La3HfSb5 (space group P6_3/mcm) by r²SCAN+rVV10 -> calculated band gap 0.00 eV
La2ThAl (space group Cmcm) by r²SCAN -> calculated band gap 0.00 eV
SnO (space group Pmc21) by HSE -> calculated band gap 1.50 eV [observed: SnO (P4/nmm): band gap = 0.7 eV (indirect, optical absorption)]
ZrNiP (space group P6_3/mmc) by r²SCAN -> calculated band gap 0.00 eV
chalcopyrite CuBS2 by DD-r²SCANH with spin-orbit coupling -> calculated band gap 2.82 eV [observed: optical gap = 3.61 eV (at an unstated temperature, by diffuse reflectance, on a powder)]
HfMoSi (space group F-43m) by r²SCAN -> calculated band gap 0.00 eV
RaCO3 (space group R3m) by HSE -> calculated band gap 5.90 eV
Rb2ScInO4 (space group I-4) by HSE -> calculated band gap 4.45 eV
PtBr2 (space group Pnnm) by HSE -> calculated band gap 1.97 eV
ScZr2O5Br (space group Pmmn) by GW (G0W0 from r²SCAN) -> calculated band gap 5.27 eV
MgC2 (space group P4_2/mnm) by HSE -> calculated band gap 3.72 eV
SnP2Se6 (space group Fdd2) by DD-r²SCANH with spin-orbit coupling -> calculated band gap 2.04 eV
MoTeSe (space group P6_3mc) by rev-vdW-DF2 -> calculated band gap 0.65 eV
GeS (space group Imm2) by HSE -> calculated band gap 1.28 eV [observed: GeS (orthorhombic layered alpha-GeS, Pnma): band gap = 1.69 eV (0 K, optical absorption)]
MoONCl (space group P2_1/m) by r²SCAN+D4 -> calculated band gap 2.18 eV
CuWO2(AsO4) (space group Pnma) by HSE -> calculated band gap 2.69 eV
YNiP (space group P6_3/mmc) by r²SCAN -> calculated band gap 0.00 eV
SrCo4Si2P10 (space group Pnnm) by HSE -> calculated band gap 0.13 eV
RbPd2Se3 (space group P-3m1) by HSE -> calculated band gap 1.31 eV
BiSbSe2S (space group R3m) by HSE -> calculated band gap 0.55 eV
LiZrPdTl (space group F-43m) by HSE -> calculated band gap 0.76 eV
Zn6SiO8 (space group P-42m) by DD-r²SCANH with spin-orbit coupling -> calculated band gap 4.54 eV
CsPt2Bi2 (space group I4/mmm) by r²SCAN+rVV10 -> calculated band gap 0.00 eV
Ba2BiAs2 (space group Immm) by r²SCAN+rVV10 -> calculated band gap 0.00 eV